{"formula": "NbPt3S4Se4", "sg": "P2/m", "xc": "rVV10", "lowest ω_opt(Γ) (< 0 if imaginary) [1/cm]": -117.7}
{"formula": "CrMnO7V2", "sg": "C2", "xc": "DFT (LDA)", "net magnetic moment μ [Bohr magnetons per atom]": 0.82}
{"formula": "AlCdFS2", "sg": "P4/mmm", "xc": "DFT (LDA)", "V/N [Å^3/atom]": 15.7}
{"formula": "calcium subnitride", "sg": "R-3m", "case": "with the lattice vectors of Sr2N", "xc": "DFT (LDA)", "DOS near EF (about ±0.2 eV) [states/eV per atom]": 0.273, "mean carrier speed at the Fermi energy [10⁵ m/s]": 5.205}
{"formula": "delta-Al3Ni2", "xc": "DFT-PBEsol", "heat of formation [eV per atom]": -0.63, "experiment": "formation enthalpy -282.4 kJ/mol (hexagonal, 298 K)"}
{"formula": "orthorhombic CaCl2", "sg": "Pnnm", "xc": "DFT-PBEsol", "remark": "doubtful: the cell may not be fully relaxed", "theoretical direct band gap [eV]": 5.274, "experiment": "band gap 10.5 eV (single crystal, XPS and quantum yield)"}
{"formula": "ordered MgS0.2Te0.8", "sg": "R3m", "xc": "PET-MAD-S 1.6 (machine-learned potential)", "remark": "without LO-TO splitting", "ω_max(Γ) [1/cm]": 369}
{"formula": "ClCrP", "case": "two-dimensional crystal, in-plane uniaxial ε = +2%, ⊥ shortest lattice translation", "xc": "HSEsol", "theoretical band gap [eV]": 1.65}
{"formula": "ordered Ti0.5Zr0.5S2", "sg": "P3m1", "case": "+1.5% strain along the [11-20] axis, no transverse cell relaxation", "xc": "PBE+D3(BJ)", "lowest ω_opt(Γ) (< 0 if imaginary) [1/cm]": -36.81}
{"formula": "Ba2O6PbTi", "sg": "Fm-3m", "xc": "revPBE", "V/N [Å^3/atom]": 15.1}
{"formula": "scandium orthoaluminate", "sg": "R-3c", "case": "at a pressure of 10 GPa", "xc": "rigid-ion Morse (force field)", "V/N [Å^3/atom]": 9.4, "experiment": "ScAlO3 (Pnma) at ambient pressure: volume 9.30 Å³/atom (293 K, diffraction)"}
{"formula": "trigonal GST225", "xc": "rev-vdW-DF2", "lattice constant a [Å]": 4.269, "length of lattice vector c [Å]": 17.16, "crystal density [g cm⁻³]": 6.296, "avg. NN distance rNN [Å]": 2.993, "smallest first-neighbour distance of antimony [Å]": 3.005, "longest Sb–X distance (X = first-shell neighbor) [Å]": 3.193, "experiment": "a = 4.22, c = 17.17 Å (HCP), density 6.35 g/cm³ (trigonal, single crystal, X-ray density)"}
{"formula": "CdZnSSe", "sg": "P3m1", "case": "at 1 GPa", "xc": "Stillinger-Weber (force field)", "V/N [Å^3/atom]": 23.4}
{"formula": "Al2GaInSb4", "sg": "Cm", "xc": "PET-OMat-S (machine-learned potential)", "GH [GPa]": 24.36, "Young's modulus (Voigt–Reuss–Hill average) [GPa]": 61.69, "Voigt-Reuss-Hill Poisson ratio ν_VRH": 0.266, "Vickers hardness HV from an empirical formula [GPa]": 3.678, "isotropic aggregate VP [km/s]": 4.011, "vt (polycrystal) [km/s]": 2.263}
{"formula": "Pd3PtGe2Si2", "sg": "Pm", "xc": "MACE-MPA-0 (machine-learned potential)", "heat of formation [eV per atom]": -0.52}
{"formula": "ordered Hg0.5Zn0.5Se", "sg": "P3m1", "xc": "PET-OMat-S (machine-learned potential)", "GH [GPa]": 18.59, "Young's modulus (Voigt–Reuss–Hill average) [GPa]": 49.34, "second-order elastic constant C11 [GPa]": 69.97, "second-order elastic constant C12 [GPa]": 36.90, "second-order elastic constant C13 [GPa]": 30.76, "second-order elastic constant C33 [GPa]": 91.44}
{"formula": "L12 Ag3Au", "sg": "Pm-3m", "xc": "WC", "heat of formation [eV per atom]": -0.04}
{"formula": "Ge2S5Sc2", "case": "two-dimensional crystal", "xc": "vdW-DF", "EA [eV]": 5.00}
{"formula": "Ba2O9SrTi3", "sg": "Cmmm", "case": "uniaxial strain ε = -3.6% along [010]", "xc": "DFT-PBE", "theoretical direct band gap [eV]": 1.790}
{"formula": "SnO2", "sg": "P6222", "xc": "DFT (LDA)", "theoretical direct band gap [eV]": 2.050, "experiment": "SnO2 (tetragonal, P42/mnm): band gap 3.6 eV"}
{"formula": "C12LiZn", "sg": "P6/mmm", "case": "+0.8% isotropic strain within the (11-20) plane", "xc": "DFT-PBE", "DOS near EF (about ±0.4 eV) [states/eV per atom]": 0.134, "E_strain [meV atom⁻¹]": 1.551, "avg. in-plane stress (+ = tension) [GPa]": 2.260}
{"formula": "Cr2O3", "sg": "R-3c", "xc": "DFT-r2SCAN", "theoretical band gap [eV]": 2.48, "experiment": "band gap 3.4 eV"}
{"formula": "indium(II) telluride", "sg": "Fm-3m", "xc": "PBEsol+SOC", "DOS near EF (about ±0.2 eV) [states/eV per atom]": 0.506, "mean carrier speed at the Fermi energy [10⁵ m/s]": 9.183}
{"formula": "Al5GaP3Sb3", "sg": "Cm", "xc": "DFT (LDA)", "remark": "without LO-TO splitting", "ω_max(Γ) [1/cm]": 422}
{"formula": "GaBNP", "sg": "P-6m2", "case": "on the lattice of AlBNP", "xc": "PBE0", "theoretical direct band gap [eV]": 1.356}
{"formula": "Ca2F6Pb", "sg": "P-3m1", "case": "-0.5% isotropic strain within the (11-20) plane", "xc": "DFT-PBE", "perpendicular strain ε⊥ along the (11-20) normal [%]": 0.529}
{"formula": "ordered In0.5Ga0.5Sb", "sg": "P3m1", "xc": "PET-OMat-S (machine-learned potential)", "V/N [Å^3/atom]": 33.4}
{"formula": "Co2PtSi6", "sg": "P-3m1", "xc": "DFT-PBEsol", "crystal density [g cm⁻³]": 6.550, "avg. NN distance rNN [Å]": 2.291, "lattice constant a [Å]": 3.828, "length of lattice vector c [Å]": 9.618, "mean bond length between the Pt site and its 8 nearest neighbours [Å]": 2.476}
{"formula": "HfZrTiN3", "sg": "P3m1", "case": "-1.6% biaxial strain in the (0001) plane", "xc": "DFT-r2SCAN", "V/N [Å^3/atom]": 10.9}
{"formula": "ordered Hf0.5Zr0.5Se2", "case": "two-dimensional crystal", "xc": "rVV10", "direction-averaged hole mass mh (harmonic mean) [m_0]": 0.160}
{"formula": "Mn4Ga6Al7Ge4", "sg": "F-43m", "xc": "DFT-PBE", "largest on-site spin moment [μB]": 0.450}
{"formula": "AlO4ScZn", "sg": "R3m", "xc": "DFT-PBEsol", "V/N [Å^3/atom]": 10.7}